ordered BeSe0.75S0.25 (Amm2, no. 38) was studied in B1WC, where its energy of mixing from BeS and BeSe in the P42/mnm structure equals 10.22 meV/atom. NbRh2Cu intermetallic (P4/mmm, no. 123) (on the lattice of ZrRh2Cu) was studied in WC, where its density of states within about 0.2 eV of the Fermi level equals 0.278 states/eV per atom and its mean Fermi velocity equals 4.631 10⁵ m/s. Within DFT (LDA), In2 S2 Te1 (R3m, no. 160) is found to have a density of states within about 0.2 eV of the Fermi level of 0.267 states/eV per atom. Within HSEsol, As2 Bi1 Sb1 (R3m, no. 160) (+0.5% uniaxial strain along [1-100]) is found to have a density of states within about 0.2 eV of the Fermi level of 0.099 states/eV per atom. NiAs-type IrSn was studied in MS1, where its volume equals 19.1 Å³/atom. Experimentally, IrSn (P63/mmc) has a volume of 19.05 Å³/atom (diffraction). Ge1 H2 Te1 (Cm, no. 8) was studied in vdW-DF3-opt2, where its volume equals 24.6 Å³/atom. Within hybrid DFT (HSE06), ordered Cd0.6Hg0.4S (R3m, no. 160) is found to have a volume of 25.7 Å³/atom. ordered Mg0.5Zn0.5Se (P-4m2, no. 115) (+1.5% biaxial strain in the (001) plane) was studied in DFT (PBEsol), where its volume equals 24.4 Å³/atom. Within PET-OMat-S (machine-learned potential), rock-salt SrO (Fm-3m) (at 8 GPa) is found to have a volume of 16.3 Å³/atom. Experiment gives SrO (Fm-3m) at ambient pressure a volume of 17.19 Å³/atom (298 K, diffraction). niobium hydride (NbH) (Cccm, no. 66) was studied in PET-MAD-S 1.6 (machine-learned potential), where its formation energy equals -0.25 eV/atom. Within MACE-MPA-0 (machine-learned potential), ordered Cd0.25Hg0.5Zn0.25S (Cm, no. 8) is found to have a volume of 25.0 Å³/atom. Within hybrid DFT (HSE06), lithium barium niobium oxide (LiBa2NbO6) (Fm-3m, no. 225) (remark: doubtful: it includes the strain energy of another functional's geometry) is found to have a formation energy of -2.19 eV/atom. Within DFT (PBEsol), Be3 Hg1 S3 Se1 (R3m, no. 160) (+1% uniaxial strain along [11-20]) (remark: without LO-TO splitting) is found to have a highest zone-center phonon of 637 cm-1. LaEuPd6Au4 intermetallic (Immm, no. 71) was studied in hybrid DFT (HSE06), where its volume equals 19.6 Å³/atom. Within DFT (LDA), potassium silver zirconium selenide (KAg3ZrSe4) (P-43m, no. 215) is found to have a lowest optical phonon at the zone centre (negative if imaginary) of 42.08 cm⁻¹. Within PET-OMat-S (machine-learned potential), LaPtSiN (P4/nmm) is found to have an elastic constant C44 of 76.08 GPa, a Poisson's ratio (Hill average) of 0.328, a longitudinal speed of sound in a polycrystal of 4.799 km/s, a transverse speed of sound in a polycrystal of 2.427 km/s and an elastic Debye temperature of 315.5 K. As1 Ca1 La1 Te1 (R3m, no. 160) was studied in Hartree-Fock, where its calculated band gap equals 6.34 eV. delafossite CuGaO2 (R-3m, no. 166) was studied in DFT (PBEsol), where its formation energy equals -1.38 eV/atom. Within DFT (PBEsol), ordered In0.4Al0.6Sb (R3m, no. 160) (remark: without LO-TO splitting) is found to have a highest zone-center phonon of 318 cm-1. Ag1 As1 Au1 O8 P1 Sr2 (Amm2, no. 38) was studied in DFT (PBEsol), where its mean electronic relative permittivity equals 3.944 and its long-wavelength refractive index (mean over directions) equals 1.986. Within DFT (LDA), palladium copper antimonide (PdCu4Sb) (F-43m, no. 216) (at 8 GPa) is found to have a calculated band gap of 0.00 eV. Within HSE06@PBE, defect chalcopyrite ZnGa2Se4 is found to have a calculated band gap of 2.41 eV. As measured, ZnGa2Se4 (I-4) has a band gap of 2.2 eV (defect chalcopyrite, 298 K, approximate). 4H-SnS2 (P63mc, no. 186) (at 1.5 GPa) was studied in rev-vdW-DF2, where its volume equals 22.1 Å³/atom. ordered BeCdSe0.5Te1.5 (Amm2, no. 38) was studied in DFT (PBEsol), where its electron effective mass equals 0.15 m_e.